Computed values

r²SCAN predicts that SrBeNpN3 (P21/m) has a calculated band gap with spin-orbit coupling of 0.66 eV.
r²SCAN predicts that Pb₂TmSbO₆ (C2/c, no. 15) (remark: 4f levels left out) has a calculated band gap with spin-orbit coupling of 3.00 eV and a calculated least direct gap with spin-orbit coupling of 3.00 eV.
HSE06 predicts that a random alloy of Ba₁.₅Sr₁.₅GeO (Pnma, no. 62) has a calculated band gap with spin-orbit coupling of 0.58 eV and a calculated gap bowing of 0.23 eV.
r²SCAN predicts that lithium titanium iridium oxide (Li₄TiIrO₆) (C2, no. 5) has a calculated band gap with spin-orbit coupling of 0.33 eV.
HSE06 gives cesium neodymium bismuth telluride (Cs₃NdBi₂Te₆) (C2/m, no. 12) (remark: 4f levels left out) a calculated band gap with spin-orbit coupling of 1.58 eV and a calculated least direct gap with spin-orbit coupling of 1.72 eV.
r²SCAN gives NiSnOS (P-1) a calculated band gap with spin-orbit coupling of 0.63 eV.
r²SCAN predicts that Ca2SnN (P21/m) has a calculated band gap with spin-orbit coupling of 0.00 eV.
r²SCAN predicts that lithium copper neptunium selenide (Li₂Cu₂NpSe₄) (C2/m, no. 12) has a calculated band gap with spin-orbit coupling of 0.36 eV.
HSE06 gives a random alloy of Cd0.25Zn0.75SnAs2 (I-42d) a calculated band gap with spin-orbit coupling of 0.53 eV and a calculated gap bowing of 0.11 eV.
Experimentally, RuGa2 (Fddd) has an optical gap of 0.85 eV (300 K, direct). GW (G₀W₀@HSE06) predicts that RuGa2 (Fddd) has a calculated band gap with spin-orbit coupling of 0.55 eV.
r²SCAN gives calcium iridium fluoride (CaIrF₆) (Fm3̄m, no. 225) a calculated band gap with spin-orbit coupling of 0.58 eV.
HSE06 predicts that sodium erbium bismuth sulfide (Na₂ErBiS₄) (P2/m, no. 10) (remark: 4f levels left out) has a calculated band gap with spin-orbit coupling of 2.23 eV and a calculated least direct gap with spin-orbit coupling of 2.35 eV.
r²SCAN+rVV10 predicts that RbLiIrCl6 (P312) has a calculated band gap with spin-orbit coupling of 0.45 eV.
r²SCAN+rVV10 predicts that rubidium thulium bismuth sulfide (Rb₂TmBiS₄) (P2/m, no. 10) (remark: 4f levels left out) has a calculated band gap with spin-orbit coupling of 1.88 eV and a calculated least direct gap with spin-orbit coupling of 2.01 eV.
r²SCAN+U predicts that barium manganese iridium oxide (Ba₃Mn₂IrO₉) (R3̄m, no. 166) has a calculated band gap with spin-orbit coupling of 0.38 eV.
r²SCAN predicts that aluminum iridium oxide (Al₂IrO₆) (P4₂/mnm, no. 136) has a calculated band gap with spin-orbit coupling of 0.08 eV.
r²SCAN+rVV10 gives potassium sodium plutonium chloride (KNaPuCl₆) (P3̄1c, no. 163) a calculated band gap with spin-orbit coupling of 1.13 eV.
r²SCAN+rVV10 predicts that rubidium scandium neptunium selenide (Rb₂ScNpSe₄) (P2/m, no. 10) has a calculated band gap with spin-orbit coupling of 0.41 eV.
r²SCAN gives NaPuWO₄(SeO₄) (I4̄, no. 82) a calculated band gap with spin-orbit coupling of 0.44 eV.
r²SCAN gives the V-Mn-Ir compound V₄MnIr₅ (P4/mmm, no. 123) a calculated band gap with spin-orbit coupling of 0.00 eV.
HSE06 gives lead thulium indium chloride (PbTmInCl₆) (P3̄1c, no. 163) (remark: 4f levels left out) a calculated band gap with spin-orbit coupling of 3.61 eV and a calculated least direct gap with spin-orbit coupling of 3.67 eV.
HSE06 predicts that TaSe₄Cl₆ (P1̄, no. 2) has a calculated band gap with spin-orbit coupling of 1.09 eV.
HSE06 predicts that HoBi₂O₄I (P4/mmm, no. 123) (remark: 4f levels left out) has a calculated band gap with spin-orbit coupling of 1.77 eV and a calculated least direct gap with spin-orbit coupling of 2.02 eV.
As measured, PuO2 (Fm-3m) has an optical gap of 2.8 eV (give or take 0.1, from a fit that assumes a direct gap, at room temperature, by optical absorption, on an epitaxial film). r²SCAN gives plutonium(IV) oxide (Fm3̄m, no. 225) a calculated band gap with spin-orbit coupling of 1.04 eV.